DFT results

At the PBEsol level, InGaPSb (#156) shows an electronic DOS in a window of about ±0.4 eV centered on the Fermi energy of 0.173 states/eV per atom.
According to MACE-MPA-0 (machine-learned potential), In3GaSe3S3 (#1) has a K_0 of 62 GPa.
At the r2SCAN level, Sr2PbO4-type cadmium stannate shows an E_form of -1.55 eV per atom.
At the PBEsol level, a (111)-oriented copper surface (film 6.2 angstroms in thickness) shows a calculated bandgap of 0.00 eV. Experiment gives bulk Cu (Fm-3m) a band gap of 0 eV (a metal, no gap).
According to r2SCAN+rVV10, a neutral vacancy on the Al sublattice (V_Al) in gamma titanium aluminide (calculated in a cell of 32 atoms) has an electronic DOS in a window of about ±0.4 eV centered on the Fermi energy of 0.837 states/eV per atom.
At the HSE06@PBE level, a (110)-oriented gallium antimonide surface (film 12.8 angstroms in thickness) shows an ionization potential of 4.72 eV. Experiment gives it an ionisation energy of 4.79 eV (single crystal, (110) face, 1x1 surface).
At the LDA level, a Bi-for-Mo substitution (Bi_Mo) in ordered W0.5Mo0.5Se2 (#187) (+2.4% (0001) epitaxial strain, dopant fraction 1/4) (remark: doubtful: it includes the strain energy of another functional's geometry) shows a substitution energy E_sub of 4.71 eV.
According to HSE06@PBE, a neutral vacancy on the N sublattice (V_N) in calcium nitride fluoride (#166) (calculated in a cell of 28 atoms) (remark: doubtful) has a calculated largest energy gap near the Fermi level of 1.130 eV.